Computed values

## Li8Mn3Si4O15 (space group P21)
r2SCAN+U results
shear modulus: 48 GPa
Young's modulus: 122 GPa

## GeS6Ti2Zn (space group Imma, #74)
DFT (r2SCAN) results
formation energy: -1.11 eV per atom

## Nb2O5Sn2 (space group P2_1/c, #14)
r2SCAN+rVV10 results
formation energy: -2.21 eV per atom

## K2NiP (space group Cmcm, #63), u: 5.5, double counting: fixed, kelvin: 600
PBEsol+DMFT at 600 K with U = 5.5 eV and a fixed double counting results
magnetic ions' share of the states at the poorer edge of the gap by DMFT, taken as 0 if there is no gap or a wide band sets it: 0.00 %

## TiSbO2 (space group Cmc21)
r2SCAN+U+rVV10 results
volume: 15.2 Å³ per atom

## AlGaO4Zn (space group Imma, #74)
DFT (r2SCAN) results
formation energy: -2.45 eV per atom

## Ag3Ge2 (space group Pmma)
DFT (r2SCAN) results
volume: 19.6 Å³ per atom

## cobalt diselenide (CoSe2) (space group Pnma, #62), NSP calculation
DFT (r2SCAN) results
volume: 17.4 Å³ per atom
lab value: CoSe2 (Pa-3): volume = 16.76 Å³/atom (diffraction)